triclinic C14H4F6N4 [#2] by optPBE-vdW => atomic volume 10.9 Å³ per atom; vs experiment: volume 11.05 Å³/atom (100 K, diffraction)
tetragonal Pd7 W1 [#139], under 3 GPa by GFN1-xTB (tight binding) => atomic volume 15.5 Å³ per atom
monoclinic Ge1 Hf1 O4 [#8] by PBEsol => atomic volume 12.8 Å³ per atom; vs experiment: Ge1 Hf1 O4 (I41/a): volume 10.34 Å³/atom (diffraction)
Co3Cu2AgIn2 [R3m] by PET-OMat-S (machine-learned potential) => atomic volume 14.3 Å³ per atom
orthorhombic La3 Pb1 Te4 [#65] by r2SCAN => atomic volume 34.6 Å³ per atom
hexagonal Cu6 In1 Sn1 [#187] by PBEsol => atomic volume 13.7 Å³ per atom
rhombohedral C4 Mo1 Nb2 Zr1 [#166] by PBEsol => atomic volume 11.2 Å³ per atom
rhombohedral Al2 Ba1 O6 Zr1 [#155] by SevenNet-l3i5 (machine-learned potential) => atomic volume 11.1 Å³ per atom
PtPd2NiGe4 [Pm], +4.5% uniaxial strain along [001] by WC => atomic volume 15.7 Å³ per atom
tetragonal Ag2 Pd5 Se1 [#107] by r2SCAN => atomic volume 16.2 Å³ per atom
orthorhombic As1 C1 I1 [#59] by PET-OMat-S+D3(BJ) (machine-learned potential) => atomic volume 31.7 Å³ per atom
B2 AgMg [Pm-3m] by MACE-MPA-0 (machine-learned potential) => atomic volume 18.5 Å³ per atom; vs experiment: volume 16.85 Å³/atom (diffraction)